Simulation summary

Formula; Symmetry; Case; Theory; Remark; Result; measured
MnFeCo₂Ni₄; P-4m2, tetragonal; lithium replacing manganese, 1 of 4 replaced; r²SCAN; -; "average DOS within approximately ±0.4 eV of the Fermi level 0.666 states/eV per atom; spin polarisation near the Fermi level -54.00 %; M_tot per cell 46.76 Bohr magnetons; max. atomic spin moment ms 3.576 Bohr magnetons"; -
WO3; R-3c; -; r²SCAN; -; "unit cell dimension a 5.253 Å; average distance d_avg from W to the 6 nearest atoms 1.906 Å"; -
delafossite YCuO2; R-3m; W substituting for Cu, 1 in 13; r²SCAN; -; "unit cell dimension a 3.524 Å; length of lattice vector c 16.99 Å; doped-site bond distance d_avg, averaged over the 2 nearest neighbours 1.870 Å; relative change in mean atomic volume -0.546 %"; -
Ag₅SnSe₆; C2/m, monoclinic; (0 1 0) slab, d_slab = 5.8 Å; r²SCAN; -; average DOS within approximately ±0.2 eV of the Fermi level 0.540 states/eV per atom; -
SrGe₂; R-3m, rhombohedral; (11-20) slab, d_slab = 6.2 Å; optPBE-vdW; -; work function 3.32 eV; -
In₃GaP₄; I-42m, tetragonal; (1 0 0) slab, d_slab = 5.8 Å; r²SCAN; -; surface formation energy 0.94 J m-2; -
CdGa₄Sb₄Se; Cm, monoclinic; tellurium replacing antimony (site 2 of 4), 1 of 12 replaced; HSE; -; "calculated largest energy gap near the Fermi level 0.579 eV; calculated gap between the highest occupied and lowest unoccupied levels 0.000 eV"; -
AgAl₆; C2/m, monoclinic; -; r²SCAN; -; average DOS within approximately ±0.4 eV of the Fermi level 0.343 states/eV per atom; -
ZrRhAs; F-43m, cubic; (1 1 0) slab, d_slab = 4.3 Å; WC; -; electron affinity 3.43 eV; -
Mg₂Zn₃Se₂Te₃; R3m, rhombohedral; -; MACE-MPA-0+D3(BJ) (machine-learned potential); -; volume 27.8 Å3/atom; -
ThOI₂; R3m, rhombohedral; two-dimensional (2D) nanosheet, N = 2 layers; HSE12; -; E_vac − E_VBM 6.59 eV; -
TaCo₂Al₅; I4/mmm, tetragonal; (1 0 0) slab, d_slab = 3.9 Å; r²SCAN+rVV10; -; calculated energy band gap 0.00 eV; -
kesterite Cu₂ZnGeS₄; I-4, tetragonal; boron replacing germanium, 1 of 4 replaced; r²SCAN-L; doubtful: the moment doesn't fit the electron count, so bands are partly filled on this k-mesh; "M_tot per cell 0.772 Bohr magnetons; max. atomic spin moment ms 0.091 Bohr magnetons"; -
Zr₃GeN; Cmcm, orthorhombic; molybdenum replacing zirconium (14-fold site), 1 of 18 replaced; r²SCAN+SOC; -; energy of substitution 1.84 eV; -
MgAg₃; P6₃/mmc, hexagonal; (0001) slab, d_slab = 7.1 Å; HSE; doubtful: it includes the strain energy of another functional's geometry; surface formation energy 0.82 J m-2; -
RuCu; P-6m2, hexagonal; -; MACE-MPA-0 (machine-learned potential); -; formation energy per atom 0.30 eV per atom; -
SrLaCa₂Au₄Ga₄; C2/m, monoclinic; -; SOGGA; -; calculated energy band gap 0.00 eV; -
K₂HfHF₅; Amm2, orthorhombic; -; r²SCAN; -; volume 13.2 Å3/atom; -
YZn₄Ga₂; Cmmm, orthorhombic; (1 0 0) slab, d_slab = 10.1 Å; r²SCAN; -; average DOS within approximately ±0.2 eV of the Fermi level 0.337 states/eV per atom; -
monoclinic LaVO₄; -; yttrium replacing lanthanum, 1 of 4 replaced; B3PW91; -; "calculated largest energy gap near the Fermi level 5.320 eV; calculated gap between the highest occupied and lowest unoccupied levels 5.320 eV"; LaVO4 (P21/c): optical gap = 3.4 eV (roughly, from a Tauc plot that assumes an indirect gap, at room temperature, by diffuse reflectance, on a polycrystal)
Ba3CaRu2O9; P63/mmc; neutral Ca interstitial, 30-atom cell; r²SCAN; "not the ground state; doubtful: a missing or small moment may come from starting with too little spin, or none"; "M_tot per cell 6 Bohr magnetons; max. atomic spin moment ms 1.226 Bohr magnetons"; -
WRh₃; P6₃/mmc, hexagonal; (10-11) slab, d_slab = 9.6 Å; r²SCAN; -; work function 4.60 eV; -
Hf₃NbC₂Si₂; P3m1, trigonal; (11-20) slab, d_slab = 6.4 Å; TM; -; average DOS within approximately ±0.2 eV of the Fermi level 0.583 states/eV per atom; -
CdInPSe; -; slab cut parallel to the (11-20) plane, around 8 Å in thickness, indices relative to the ordered structure's axes, outermost P exchanged for Sb; TASK; -; electron affinity 2.94 eV; -